DFT results

DFT-PBEsol gives Rb2Au2I5Cl (Cm) an average volume per atom of 37.4 Å³/atom.

SevenNet-0 (machine-learned potential) gives SrPbSn2O6 (I-42m, #121) (-0.5% strain applied along the [110] axis) an average volume per atom of 13.9 Å³/atom.

DFT-r2SCAN predicts that YCd2Ge2 (P-3m1) (on the lattice of YAl2Ge2) has a calculated bandgap energy of 0.00 eV.

DFT-PBEsol predicts that MgAgN (Pnma, #62) (+0.8% strain applied along the [100] axis) has a mean density of states in a window of roughly ±0.4 eV centred on EF of 0.169 states/eV per atom, an E(ε) − E(0) of 0.187 meV/atom and a uniaxial stress (+ tensile, − compressive) of 0.536 GPa.

GW (G0W0@PBE) gives cubic BaTiO3 (Pm-3m, #221) (uniaxial ε_[111] = +2%, ε⊥ = 0) a calculated bandgap energy of 2.81 eV. Experiment gives unstrained BaTiO3 (Pm-3m) a band gap of 3.41 eV (thermal gap from high-temperature equilibrium conductivity (above 600 C), conductivity minimum vs PO2).

DFT-PBEsol predicts that Ta2Nb3N5 (C2/m) (at 4 GPa) has a mean density of states in a window of roughly ±0.2 eV centred on EF of 0.372 states/eV per atom.

PET-MAD-S 1.6 (machine-learned potential) gives HfZrB2 (P4/mmm, #123) a G_Hill of 94.60 GPa, an E_VRH of 236.6 GPa, a single-crystal elastic constant C11 of 277.1 GPa, a single-crystal elastic constant C12 of 119.9 GPa, a single-crystal elastic constant C13 of 77.12 GPa and a single-crystal elastic constant C33 of 318.4 GPa.

DFT (LDA) gives SbB3N4 (Imm2, #44) a mean density of states in a window of roughly ±0.2 eV centred on EF of 0.203 states/eV per atom.

DFT-PBEsol gives ScGeSbTe4 (P2) a calculated bandgap energy of 0.00 eV.

PBEsol+U predicts that TaNbMo2O11 (R3m, #160) has a calculated minimum vertical band gap of 2.412 eV.

DFT (LDA) predicts that HfMoN2 (P-6m2, #187) (remark: doubtful) has a Fermi-surface average of vF of 2.901 10⁵ m/s.

HSE06@PBE predicts that In2SiGeO7 (Cm) has a calculated minimum vertical band gap of 4.273 eV.

PBE0@PBE gives Cs2LiBiBr6 (Fm-3m, #225) (-0.5% strain applied along the [111] axis) a calculated bandgap energy of 4.37 eV.

DFT-PBEsol predicts that NbSi3C4 (P3m1) has a mean density of states in a window of roughly ±0.2 eV centred on EF of 0.325 states/eV per atom.

DFT-PBEsol predicts that rock salt PbSe has a calculated minimum vertical band gap of 0.172 eV. Experimentally, it has a smallest direct gap of 0.29 eV (rocksalt, 300 K).

DFT-r2SCAN predicts that KLaHf2O6 (Pmm2) (remark: doubtful) has a harmonic average of the effective mass of holes over crystal directions of 1.826 m_e.

DFT-PBE predicts that HfNi2 (I4/mmm, #139) has an average volume per atom of 14.1 Å³/atom. When HfNi2 (Fd-3m) is measured, the volume is 13.72 Å³/atom (diffraction).

DFT-PBEsol gives CrVP2 (P-3m1, #164) a theoretical density of 5.514 g/cm^3, a mean nearest-neighbour (NN) spacing of 2.328 Å, a lattice parameter along the a axis of 3.051 Å, a c-axis length of 6.157 Å and a ⟨dNN⟩ (P site, 6-fold coordination) of 2.340 Å.

DFT-PBEsol predicts that Ga4Se3Te3 (C2, #5) has an E_f of -0.36 eV atom⁻¹.

DFT-PBE predicts that MgZnGa4N4F4 (F-43m, #216) has an average volume per atom of 12.3 Å³/atom.

PET-OMAD-S (machine-learned potential) gives HfTiVN3 (P-3m1, #164) a G_Hill of 143.4 GPa, an E_VRH of 366.1 GPa, a single-crystal elastic constant C11 of 456.5 GPa, a single-crystal elastic constant C12 of 166.0 GPa, a single-crystal elastic constant C13 of 199.4 GPa and a single-crystal elastic constant C33 of 410.8 GPa.

DFT (LDA) predicts that Ag3AsS3 (C2/c, #15) (-1% strain applied along the [001] axis) has a harmonic average of the effective mass of holes over crystal directions of 0.856 m_e.

DFT-PBEsol gives NiAgCu2 (R3m, #160) a lattice parameter along the a axis of 2.627 Å, a c-axis length of 25.16 Å, a theoretical density of 9.730 g/cm^3 and a mean nearest-neighbour (NN) spacing of 2.513 Å.

PET-OMat-S (machine-learned potential) gives Ag2GaVTe4 (I-4, #82) an average volume per atom of 31.4 Å³/atom.

DFT-PBEsol predicts that In2AlP2Sb (Imm2, #44) (ε_biax = +1.5% in the (100) plane, all other strains zero) has a lowest zone-center optical phonon frequency (negative if imaginary) of 50.21 cm⁻¹.

PET-OMat-S (machine-learned potential) gives SrBi2 (Cmcm, #63) an E_f of -0.57 eV atom⁻¹.

PET-MAD-S 1.6 (machine-learned potential) predicts that G-phase Zr6Co7Al16 (+0.5% strain applied along the [001] axis) has an average volume per atom of 14.8 Å³/atom.

PBEsol+SOC predicts that Pb2SSe (P4/mmm, #123) (+1.2% (110) biaxial strain) has a calculated bandgap energy of 0.00 eV. When unstrained PbS0.5Se0.5 (alloy, Fm-3m) is measured, the band gap is 0.33 eV (300 K).

PBE0@PBE gives TaN (I4_1md, #109) (+2% (001) biaxial strain) a calculated minimum vertical band gap of 1.789 eV.

DFT-PBE gives K2NaScF6 (P4/mmm, #123) (-0.8% (110) biaxial strain) an out-of-plane strain normal to (110) of 0.460 %.

rev-vdW-DF2 predicts that CdI2-type MnI2 (at a pressure of 2 GPa) (remark: not the ground state; without LO-TO splitting) has a highest phonon wavenumber at q = 0 (without LO–TO splitting) of 185 cm⁻¹.

PET-OMat-S (machine-learned potential) predicts that Cd4SeS3 (P-43m, #215) has a G_Hill of 17.34 GPa, an E_VRH of 46.67 GPa, a single-crystal elastic constant C11 of 63.86 GPa, a single-crystal elastic constant C12 of 43.72 GPa, a single-crystal elastic constant C44 of 24.95 GPa and a ν_VRH of 0.346.